{"compound": "rock-salt BaS", "space_group": "Fm-3m", "method": "HSE06", "calculated band gap [eV]": 3.12, "experiment": "band gap = 3.78 eV"}
{"compound": "As1 N3 Th3", "space_group": "R3m", "method": "r²SCAN", "calculated band gap [eV]": 1.25}
{"compound": "C1 N1 Ti6", "space_group": "P3̄1c", "method": "PBEsol", "calculated band gap [eV]": 0.00}
{"compound": "As1 In1 Se1", "space_group": "Pnma", "method": "HSE06", "calculated band gap [eV]": 1.23}
{"compound": "Ga2 P1 Sb1", "space_group": "I4̄2d", "method": "r2SCANh", "calculated band gap [eV]": 1.70}
{"compound": "Y2NiZn", "space_group": "P21/m", "method": "r²SCAN", "calculated band gap [eV]": 0.00}
{"compound": "Mo7 S16 Tc1", "space_group": "Amm2", "method": "HSE06", "calculated band gap [eV]": 0.72}
{"compound": "Ba3Mn2RuO9", "space_group": "R-3m", "method": "r²SCAN", "calculated band gap [eV]": 0.39}
{"compound": "In2 Se3 Zr1", "space_group": "P2₁/m", "method": "HSE06", "calculated band gap [eV]": 0.39}
{"compound": "NaTa3O8", "space_group": "Ibam", "method": "r²SCAN", "calculated band gap [eV]": 3.21}
{"compound": "P16 Pb1 Sr16 Zn7", "space_group": "P1", "method": "HSEsol", "calculated band gap [eV]": 0.94}
{"compound": "Bi1 Rb1 S2", "space_group": "R3̄m", "method": "HSE06", "calculated band gap [eV]": 2.06, "experiment": "band gap = 1.36 eV (300 K, thermal gap)"}